First-principles data

Compound & Space group & Functional & Computed minimum vertical gap between the valence and conduction bands [eV] & expt. \\
\hline
Ba2InSe5Y & #36 & hybrid DFT (HSE06) & 2.12 & band gap 2.31 eV (powder, diffuse reflectance) \\
BiCuOSe & #129 & B3LYP & 1.38 & - \\